{"compound": "gallium phosphide (GaP)", "space_group": "R3̄m", "system": "(0001) in-plane biaxial strain of +1.5%", "method": "DFT (PBEsol)", "strain-induced change in total energy [meV/atom]": 4.864, "average in-plane stress (σxx + σyy)/2 (tensile > 0) [GPa]": 2.642}
{"compound": "In4PBi3", "space_group": "Amm2", "system": "+1% uniaxial strain along [010]", "method": "DFT-LDA", "density of states within about 0.2 eV of the Fermi energy [states/eV per atom]": 0.454, "strain-induced change in total energy [meV/atom]": 0.068, "σ (uniaxial, tension positive) [GPa]": 0.166}
{"compound": "nickel gallium arsenide (Ni₂GaAs)", "space_group": "Pmc2₁", "system": "+1.5% shear deformation between [010] and [001]", "method": "PET-OMat-S (machine-learned potential)", "strain-induced change in total energy [meV/atom]": 0.842, "shearing stress [GPa]": 1.325}
{"compound": "carbon (C)", "space_group": "R3̄m", "system": "(0001) in-plane biaxial strain of +2%", "method": "DFT-LDA", "volume per atom [Å3/atom]": 9.3, "experiment": "unstrained C (Fd-3m): volume 5.67 Å³/atom (313 K, diffraction)"}